Compound  Space group  experiment  Method  Result
vanadium molybdenum oxide (V4Mo2O13)  P1  -  r²SCAN+U  calculated smallest valence-to-conduction band separation at the same k-point 0.43 eV
SbSiTe3  R-3  band gap 0.6 eV (powder, optical absorption edge)  r²SCAN+rVV10  calculated smallest valence-to-conduction band separation at the same k-point 0.72 eV
CrTeCl  P3m1  -  hybrid DFT (HSE06)  calculated smallest valence-to-conduction band separation at the same k-point 2.52 eV
mercury cadmium telluride (Hg2CdTe3)  Cc  -  hybrid DFT (HSE06)  calculated smallest valence-to-conduction band separation at the same k-point 0.48 eV
Ba(C6H4O2N)(NO3)  P-1  -  hybrid DFT (HSE06)  calculated smallest valence-to-conduction band separation at the same k-point 4.45 eV
magnesium tin oxide (MgSn2O5)  Cmcm  -  hybrid DFT (HSE06)  calculated smallest valence-to-conduction band separation at the same k-point 3.84 eV; ρ_calc 5.49 g/cm3; formation energy with respect to competing phases 46 meV/atom
CsVO3  Pbcm  -  hybrid DFT (HSE06)  calculated smallest valence-to-conduction band separation at the same k-point 4.76 eV; ρ_calc 3.48 g/cm3; formation energy with respect to competing phases -34 meV/atom
cubic magnesium hexafluorozirconate  -  -  hybrid DFT (HSE06)  calculated smallest valence-to-conduction band separation at the same k-point 9.15 eV; calculated band gap with SOC 9.11 eV
barium iridium oxide (Ba3IrO6)  C2/m  -  hybrid DFT (HSE06)  calculated smallest valence-to-conduction band separation at the same k-point 2.05 eV
CaAs2O6  P-31m  -  hybrid DFT (HSE06)  calculated smallest valence-to-conduction band separation at the same k-point 6.01 eV; calculated band gap with SOC 5.71 eV
wurtzite indium phosphide  -  InP (P63mc): band gap 1.42 eV (nanostructure, 300 K, photoluminescence)  hybrid DFT (HSE06)  calculated smallest valence-to-conduction band separation at the same k-point 1.48 eV
rubidium magnesium hydride (Rb3Mg2H7)  I4/mmm  -  hybrid DFT (HSE06)  calculated smallest valence-to-conduction band separation at the same k-point 4.69 eV
lithium magnesium antimonide (LiMgSb)  P6_3mc  -  DFT (r2SCAN)  calculated smallest valence-to-conduction band separation at the same k-point 2.03 eV
sodium thiocyanate  Pnma  -  hybrid DFT (HSE06)  calculated smallest valence-to-conduction band separation at the same k-point 5.46 eV
copper cadmium gallium telluride (CuCd2GaTe4)  I-4  -  hybrid DFT (HSE06)  calculated smallest valence-to-conduction band separation at the same k-point 1.26 eV; ρ_calc 5.77 g/cm3; formation energy with respect to competing phases 12 meV/atom
potassium sodium aluminum oxide (K2NaAlO3)  Cmme  -  hybrid DFT (HSE06)  calculated smallest valence-to-conduction band separation at the same k-point 4.90 eV
MnTi2O5  Cmcm  -  hybrid DFT (HSE06)  calculated smallest valence-to-conduction band separation at the same k-point 2.97 eV; ρ_calc 4.09 g/cm3; formation energy with respect to competing phases 9 meV/atom
zinc antimonate  P4_2/mnm  band gap 3.31 eV (single crystal, 295 K, UV-vis absorption edge)  hybrid DFT (HSE06)  calculated smallest valence-to-conduction band separation at the same k-point 2.77 eV
SrCoSbO5  P2_1/c  -  DFT (r2SCAN)  calculated smallest valence-to-conduction band separation at the same k-point 1.13 eV
4H-BaMnO3  P63/mmc  BaMnO3 (β, hexagonal, P63/mmc): density 6.11 g/cm³ (X-ray density)  hybrid DFT (HSE06)  calculated smallest valence-to-conduction band separation at the same k-point 3.48 eV; calculated band gap with SOC 3.48 eV; ρ_calc 6.34 g/cm3; formation energy with respect to competing phases 23 meV/atom
strontium manganese oxide (SrMn4O8)  P2_1/c  -  hybrid DFT (HSE06)  calculated smallest valence-to-conduction band separation at the same k-point 3.18 eV; ρ_calc 4.74 g/cm3; formation energy with respect to competing phases -11 meV/atom
alpha′-NaV2O5  -  optical gap 0.9 eV (single crystal, 300 K, ellipsometry)  r²SCAN+U  calculated smallest valence-to-conduction band separation at the same k-point 0.91 eV
chalcopyrite CaGeN2  -  -  hybrid DFT (HSE06)  calculated smallest valence-to-conduction band separation at the same k-point 4.03 eV
zinc hafnium nitride (ZnHfN2)  P3m1  -  r²SCANh  calculated smallest valence-to-conduction band separation at the same k-point 3.67 eV; calculated band gap with SOC 3.28 eV; ρ_calc 9.39 g/cm3; formation energy with respect to competing phases -73 meV/atom